Crystal	Symmetry	System	Theory	Remark	Result	expt.
TaWSi2C4	P3m1	-	DFT-PBEsol	-	frequency of the lowest Γ-point optical mode (negative values denote imaginary frequencies) 72.71 cm⁻¹	-
Pb2GeTe2F2	P-4m2	-	DFT-PBEsol	-	E_f -1.01 eV per atom	-
NaAlSe2	C2/c	+1.6% biaxial strain in the (001) plane	DFT-r2SCAN	-	mean atomic volume 25.8 Å³ per atom	-
Al2BAs3	Imm2	+0.5% biaxial strain in the (100) plane	TM	-	strain energy 0.640 meV/atom; mean in-plane stress σ_∥ (positive = tensile) 1.067 GPa	-
Ca3MgSe4	Imm2	-	DFT-PBEsol	doubtful: the cell and its end members may not have kept one structure	mixing enthalpy with respect to P63mc MgSe and P63mc CaSe 29.95 meV/atom	-
BaRh3B2	P6/mmm	-	DFT (LDA)	-	electronic density of states near the Fermi level (within about 0.2 eV) 0.320 states/eV per atom	-
LiIO3	P63	-	M06-2X	-	calculated band gap E_g 8.43 eV	band gap 4.0 eV (298 K)
W2Mo4RuCu	Pmmm	-	DFT-PBEsol	-	frequency of the lowest Γ-point optical mode (negative values denote imaginary frequencies) 43.93 cm⁻¹	-
Nb2MoIr	Fm-3m	-	DFT-PBEsol	-	frequency of the lowest Γ-point optical mode (negative values denote imaginary frequencies) 142.1 cm⁻¹; λ_ep 1.677; mean free path of electrons at 300 K 2.195 nm	-
TiPt3	I4/mmm	-	DFT-PBEsol	-	mean atomic volume 14.9 Å³ per atom	TiPt3 (P-3m1): volume 14.61 Å³/atom (diffraction)
MoTiAl2	P4/mmm	-	DFT-PBEsol	-	electronic density of states near the Fermi level (within about 0.2 eV) 0.606 states/eV per atom; mean Fermi velocity ⟨v_F⟩ 3.906 10⁵ m/s	-
MgZn4S2Se3	R3m	-	DFT-PBEsol	-	m_h* (harmonic average over directions) 0.322 m_e	-
Cs2MgPbS4	I-42m	-	DFT-PBEsol	-	Debye characteristic temperature from elastic data 176.7 K	-
CdY4Se7	Cm	-	DFT-PBEsol	-	frequency of the lowest Γ-point optical mode (negative values denote imaginary frequencies) 43.84 cm⁻¹	-
Ga4S4TeSe	Imm2	-	DFT-PBEsol	-	bulk modulus K 28 GPa	-
Te2O2I7Br	P1	-	r²SCAN+rVV10	-	frequency of the lowest Γ-point optical mode (negative values denote imaginary frequencies) 14.54 cm⁻¹	-